C10H9O3N2Cl·H2O (P1): calculated and measured properties

Volume: expt.: 9.87 Å³/atom (118 K, diffraction) | calculated: r²SCAN+rVV10 9.38 Å³/atom